When Ta3Ir5 (Cmmm) is calculated with r2SCAN+rVV10, the site magnetic moment (max.) is 0.21 μ_B, the μ_0M is 0.00 T, the magnitude of the spin polarisation of the Fermi-level density of states is 0.00 % and the lowest energy among non-FM spin configurations, referenced to FM is -9 meV per magnetic atom.

We ran r2SCAN+U on trirutile LiFe2F6 (P4_2nm) and found that its site magnetic moment (max.) is 4.08 μ_B, its μ_0M is 0.00 T and its lowest energy among non-FM spin configurations, referenced to FM is -36 meV per magnetic atom.

When Zr2Mn3Ir (R-3m) is calculated with DFT (r2SCAN) (remark: the magnetic order is undecided), the site magnetic moment (max.) is 3.21 μ_B, the μ_0M is 0.29 T, the magnitude of the spin polarisation of the Fermi-level density of states is 15 % and the lowest energy among non-FM spin configurations, referenced to FM is -9 meV per magnetic atom.

We ran DFT (r2SCAN) on L10 FePd (P4/mmm) and found that its site magnetic moment (max.) is 3.26 μ_B, its μ_0M is 1.49 T, its magnitude of the spin polarisation of the Fermi-level density of states is 59 % and its lowest energy among non-FM spin configurations, referenced to FM is 88 meV per magnetic atom. Experimentally, FePd (P4/mmm) has an ordered moment of 3.01 μB (for Fe, extrapolated from room temperature to 0 K, by neutron diffraction). Experimentally, FePd (L1_0, P4/mmm) has a saturation magnetisation of 1.37 T (298 K).

When Nb5Co (Cmmm) is calculated with r2SCAN+rVV10, the site magnetic moment (max.) is 1.52 μ_B, the μ_0M is 0.10 T, the magnitude of the spin polarisation of the Fermi-level density of states is 15 % and the lowest energy among non-FM spin configurations, referenced to FM is 17 meV per magnetic atom.

When Ti2Ta3Mo4 (I4/mmm) is calculated with DFT (r2SCAN) (remark: the magnetic order is undecided), the site magnetic moment (max.) is 0.32 μ_B, the μ_0M is 0.06 T, the magnitude of the spin polarisation of the Fermi-level density of states is 7 % and the lowest energy among non-FM spin configurations, referenced to FM is 0.0 meV per magnetic atom.

When AlTi2O5 (Cmcm) is calculated with HSEsol, the site magnetic moment (max.) is 0.59 μ_B, the μ_0M is 0.00 T and the lowest energy among non-FM spin configurations, referenced to FM is -6 meV per magnetic atom.

When Sm6RuO12 (R-3) is calculated with DFT (r2SCAN) (remark: 4f moments left out; the magnetic order is undecided), the site magnetic moment (max.) is 1.10 μ_B, the μ_0M is 0.08 T and the lowest energy among non-FM spin configurations, referenced to FM is 1 meV per magnetic atom.

We ran DFT (r2SCAN) on V6MnGe (P4/mmm) and found that its site magnetic moment (max.) is 1.80 μ_B, its μ_0M is 0.08 T, its magnitude of the spin polarisation of the Fermi-level density of states is 63 % and its lowest energy among non-FM spin configurations, referenced to FM is 9 meV per magnetic atom.

When AgNiF5 (C2/c) is calculated with r2SCAN+U, the site magnetic moment (max.) is 1.68 μ_B, the μ_0M is 0.00 T and the lowest energy among non-FM spin configurations, referenced to FM is -9 meV per magnetic atom.

We ran DFT (r2SCAN) on D019 Co3Pt (P6_3/mmc) and found that its site magnetic moment (max.) is 2.05 μ_B, its μ_0M is 1.47 T, its magnitude of the spin polarisation of the Fermi-level density of states is 43 % and its lowest energy among non-FM spin configurations, referenced to FM is 98 meV per magnetic atom. As measured, it has a saturation magnetisation of 1.382 T (hexagonal).

We ran HSE06+D3 on δ-LiV2O5 and found that its site magnetic moment (max.) is 0.66 μ_B and its μ_0M is 0.12 T.

We ran DFT (r2SCAN) on Y2Al3 (Fdd2) and found that its site magnetic moment (max.) is 0.03 μ_B, its μ_0M is 0.02 T and its magnitude of the spin polarisation of the Fermi-level density of states is 13 %.

We ran DFT (r2SCAN) on Sc5Mo2 (C2/m) and found that its site magnetic moment (max.) is 0.88 μ_B, its μ_0M is 0.00 T, its magnitude of the spin polarisation of the Fermi-level density of states is 0.00 % and its lowest energy among non-FM spin configurations, referenced to FM is -8 meV per magnetic atom.

When Sr3Ni2O6 (I4/mmm) is calculated with DFT (r2SCAN), the site magnetic moment (max.) is 0.84 μ_B, the μ_0M is 0.00 T, the magnitude of the spin polarisation of the Fermi-level density of states is 0.00 % and the lowest energy among non-FM spin configurations, referenced to FM is -5 meV per magnetic atom.

When Ti3MnB4 (Pmmm) is calculated with DFT (r2SCAN) (remark: the magnetic order is undecided), the site magnetic moment (max.) is 0.94 μ_B, the μ_0M is 0.00 T, the magnitude of the spin polarisation of the Fermi-level density of states is 0.00 % and the lowest energy among non-FM spin configurations, referenced to FM is -4 meV per magnetic atom.

We ran DFT (r2SCAN) on Rb3FeO3 (C2/m) and found that its site magnetic moment (max.) is 3.52 μ_B, its μ_0M is 0.00 T and its lowest energy among non-FM spin configurations, referenced to FM is -84 meV per magnetic atom.

We ran DFT (r2SCAN) on CaCo2Ge2 (I4/mmm) and found that its site magnetic moment (max.) is 1.28 μ_B, its μ_0M is 0.00 T, its magnitude of the spin polarisation of the Fermi-level density of states is 0.00 % and its lowest energy among non-FM spin configurations, referenced to FM is -9 meV per magnetic atom.

When VTe5 (Cmcm) is calculated with r2SCAN+rVV10, the site magnetic moment (max.) is 1.61 μ_B, the μ_0M is 0.00 T, the magnitude of the spin polarisation of the Fermi-level density of states is 0.00 % and the lowest energy among non-FM spin configurations, referenced to FM is -10 meV per magnetic atom.

We ran r2SCAN+U on alpha-cobalt metavanadate (C2/m) and found that its site magnetic moment (max.) is 2.57 μ_B, its μ_0M is 0.00 T and its lowest energy among non-FM spin configurations, referenced to FM is -1 meV per magnetic atom. As measured, CoV2O6 (C2/m) has an ordered moment of 4.77 μB (for Co, 4 K, neutron powder diffraction) and a saturation moment per atom of 0.5 μB (powder, in a saturating field, 2 K, SQUID-VSM).

We ran DFT (r2SCAN) on CoNi7 (Fm-3m) and found that its site magnetic moment (max.) is 1.96 μ_B, its μ_0M is 0.95 T, its magnitude of the spin polarisation of the Fermi-level density of states is 72 % and its lowest energy among non-FM spin configurations, referenced to FM is 38 meV per magnetic atom.

When Cu4MnTe4 (I-42m) is calculated with r2SCAN+U, the site magnetic moment (max.) is 4.29 μ_B, the μ_0M is 0.22 T, the magnitude of the spin polarisation of the Fermi-level density of states is 21 % and the lowest energy among non-FM spin configurations, referenced to FM is 18 meV per magnetic atom.

When Sc4BS3 (R-3m) is calculated with DFT (r2SCAN) (remark: the magnetic order is undecided), the site magnetic moment (max.) is 0.22 μ_B, the μ_0M is 0.00 T, the magnitude of the spin polarisation of the Fermi-level density of states is 0.00 % and the lowest energy among non-FM spin configurations, referenced to FM is -2 meV per magnetic atom.

We ran r2SCAN+U on Ba4CaCu2V4F28 (C2) (remark: the magnetic order is undecided) and found that its site magnetic moment (max.) is 1.50 μ_B, its μ_0M is 0.08 T and its lowest energy among non-FM spin configurations, referenced to FM is -16 meV per magnetic atom.